Computed values

Task: estimate the DFT-r2SCAN result for trigonal Zn3Cd4MgS8 (space group P3m1) (uniaxially strained by +1.6% along [0001]).
Answer: avg. transverse strain εT -0.487 %

Task: estimate the DFT-r2SCAN result for CsMg3ZnPAs2 (space group Pmm2).
Answer: volume 25.3 Å3/atom

Q: What does PET-OMAD-S (machine-learned potential) give for trigonal ordered GaP0.375Sb0.625 (space group P3m1)?
A: The heat of formation is -0.16 eV per atom.

Task: estimate the HSE06+D3(BJ) result for triclinic C20H16Br4FeS8Se8 (space group P-1) (uniaxially strained by +0.5% along [010]).
Answer: magnetic moment 0.09 μ_B/atom

Q: What does ADP (force field) give for cubic Ni (space group Fm-3m) (biaxially strained by +0.5% in the (110) plane)?
A: The volume is 11.0 Å3/atom.
In the lab, unstrained Ni (Fm-3m) shows a volume of 10.94 Å³/atom (293 K, diffraction).

Q: What does r2SCAN-L give for orthorhombic Al3Au3Zr2Sc (space group Amm2)?
A: The volume is 18.6 Å3/atom.

Q: What does PET-OMAD-S+D3(BJ) (machine-learned potential) give for hexagonal ZnCdSSe (space group P63mc) (biaxially strained by +1% in the (10-10) plane)?
A: The strain energy is 1.304 meV/atom and the average in-plane stress (σxx + σyy)/2 (tensile > 0) is 0.928 GPa.

Q: What does GW (G0W0 from r2SCAN) give for monoclinic Al2ZnAg2S5 (space group Cm)?
A: The theoretical bandgap energy is 2.51 eV.

Q: What does DFT-HSE06 give for Pd5Ag2Te (space group I4mm) (+1.2% uniaxial strain along [001])?
A: The electronic DOS in a window of about ±0.2 eV centered on the Fermi energy is 0.262 states/eV per atom, the strain energy is 0.650 meV/atom and the axial stress under uniaxial loading (tensile positive) is 0.900 GPa.

Task: estimate the DD-RSH-CAM result for monoclinic C6H9BrN2S2 (space group C2/c).
Answer: theoretical bandgap energy 5.26 eV

Task: estimate the DFT-PBEsol result for rhombohedral ordered Sn0.5Ge0.5Se (space group R-3m) (under uniaxial strain of +3% in the [11-20] direction, other dimensions fixed).
Answer: strain energy 6.662 meV/atom and axial stress under uniaxial loading (tensile positive) 3.001 GPa

Task: estimate the DFT-r2SCAN result for monoclinic Ga2In2N2AsSb (space group C2).
Answer: volume 19.7 Å3/atom

Task: estimate the DFT-r2SCAN result for monoclinic Zr2TiHfO2 (space group Pm) (Pm ordering, 46% unlike pairs).
Answer: electronic DOS in a window of about ±0.4 eV centered on the Fermi energy 0.326 states/eV per atom

Q: What does PBEsol+DMFT give for rock-salt TiO?
A: The largest local d moment surviving at long times in the paramagnet is 0.282 μB, the maximum short-time (τ = 0) d-shell moment is 1.550 μB and the quasiparticle mass enhancement 1/Z is 1.486.

Task: estimate the DFT-r2SCAN result for tetragonal CoCs5SeO2 (space group P4/mmm) (remark: doubtful).
Answer: hole effective mass mh* harmonically averaged over directions 6.895 m₀

Q: What does rVV10 give for hexagonal Sn3Se2Te4 (space group P-6m2) (with the lattice vectors of Mo3Se2Te4)?
A: The electronic DOS in a window of about ±0.2 eV centered on the Fermi energy is 0.672 states/eV per atom.

Q: What does MACE-MPA-0 (machine-learned potential) give for tetragonal IrNi5 (space group P4/mmm)?
A: The lowest optical phonon frequency at Γ (imaginary shown as negative) is 87.71 1/cm.

Task: estimate the DFT-PBEsol result for rhombohedral CoRhTiGe (space group R3m) (biaxially strained by +0.8% in the (0001) plane).
Answer: magnetic moment 0.00 μ_B/atom

Task: estimate the DFT-PBEsol result for monoclinic Au2Pd6V (space group C2/m).
Answer: electronic DOS in a window of about ±0.2 eV centered on the Fermi energy 0.989 states/eV per atom, spin polarisation in the vicinity of the Fermi level 28.86 % and largest atomic spin magnetic moment 0.708 μB

Q: What does DFT-r2SCAN give for γ-TeO2 (space group P212121) (sheared by +4.5% between the [010] and [100] axes)?
A: The theoretical minimum direct band gap is 3.626 eV.
In the lab, unstrained TeO2 (alpha-TeO2 (paratellurite), P41212) shows a smallest direct gap of 3.79 eV (powder, diffuse reflectance spectroscopy).

Q: What does r2SCAN+rVV10 give for orthorhombic Ni2PdPtFe4 (space group Cmmm)?
A: The lowest optical phonon frequency at Γ (imaginary shown as negative) is 123.2 1/cm.

Task: estimate the PBEsol+D4 result for monoclinic Al3Te2Se2 (space group C2/m).
Answer: electronic DOS in a window of about ±0.2 eV centered on the Fermi energy 0.212 states/eV per atom

Task: estimate the DFT-r2SCAN result for cubic AgNiNb6 (space group Pm-3).
Answer: electronic DOS in a window of about ±0.2 eV centered on the Fermi energy 1.222 states/eV per atom, isotropic shear modulus μ (Hill approximation) 74.00 GPa, aggregate Young's modulus Y (VRH) 195.4 GPa, stiffness matrix element C11 331.4 GPa, stiffness matrix element C12 106.0 GPa and stiffness matrix element C44 55.48 GPa

Q: What does PET-OMat-S (machine-learned potential) give for tetragonal Sn2Os5Si (space group I4/mmm)?
A: The volume is 16.0 Å3/atom.